First-principles data

## T′-phase lanthanum copper oxide, Sb on the Cu site (Sb_Cu), substituted fraction x = 1/5
PET-OMat-S (machine-learned potential) results
substitution energy: -0.67 eV

## RbBeF3(001) (space group No. 19), 18.8-Å-thick slab
HSEsol results
electron affinity: 0.48 eV

## EuCd2Sb2 (space group No. 164)
PBEsol+SOC results
net moment: 1.39 μB/atom
measured: saturation moment per atom = 1.4 μB (trigonal, single crystal, in a saturating field, 2 K, isothermal magnetisation)

## NaBaGaF6 (space group P312), neutral Cu interstitial, 27-atom cell, from the pure elements
optB88-vdW results
remark: doubtful: it includes the strain energy of another functional's geometry
defect formation energy: 2.34 eV